Simulation summary

Pb₂NbZrO₆ in P4/mmm by r2SCAN → volume 14 Å^3/atom
FePI in Pmn2₁, -1% strain applied along the [010] axis by PBEsol → volume 18 Å^3/atom
Rh₃Si₂ in P-3m1, (10-10) in-plane biaxial strain of +3% by PBEsol → volume 14 Å^3/atom
GaPb₃ in P6₃/mmc, (0001) in-plane biaxial strain of +1% by MACE-MPA-0 (machine-learned potential) → volume 29 Å^3/atom
MgAg2In in Fm-3m by PBE → volume 19 Å^3/atom
CoNi2Cu in C2/m, +2% biaxial strain in the (001) plane by PBEsol → volume 11 Å^3/atom
ordered CdSe₀.₅Te₀.₅ in C222, P-4m2 atomic arrangement by PET-OMAD-S (machine-learned potential) → volume 31 Å^3/atom
GeSi₂O₆ in C222, (001) in-plane biaxial strain of -1.5% by PET-OMat-S+D3(BJ) (machine-learned potential) → volume 15 Å^3/atom
NbMoCo₆ in P-6m2, -1.5% strain applied along the [0001] axis by PBE → volume 12 Å^3/atom
TiWO₅ in I4mm, at 20 GPa by PBE → volume 15 Å^3/atom
copper chromium disulfide (CuCrS₂) in R3m by LDA → volume 15 Å^3/atom; vs experiment: volume = 16.35 Å³/atom (300 K, diffraction)
lutetium tantalate (LuTaO₄) in P2/c, (001) in-plane biaxial strain of -1.5% by PBE → volume 12 Å^3/atom; vs experiment: unstrained LuTaO4 (P2/c): volume = 11.92 Å³/atom (diffraction)
ZrTi₂N₃ in P-3m1, (10-10) in-plane biaxial strain of -3% by PET-OMat-S (machine-learned potential) → volume 10 Å^3/atom
Hf₅Zr₂N₇ in C2/m, at 9 GPa by vdW-DF-cx → volume 11 Å^3/atom
MgZnO2 in R-3m, -1.2% biaxial strain in the (0001) plane by rigid-ion Morse (force field) → volume 9 Å^3/atom
ordered In₀.₇₅Al₀.₂₅N in P3m1 by PBE → volume 15 Å^3/atom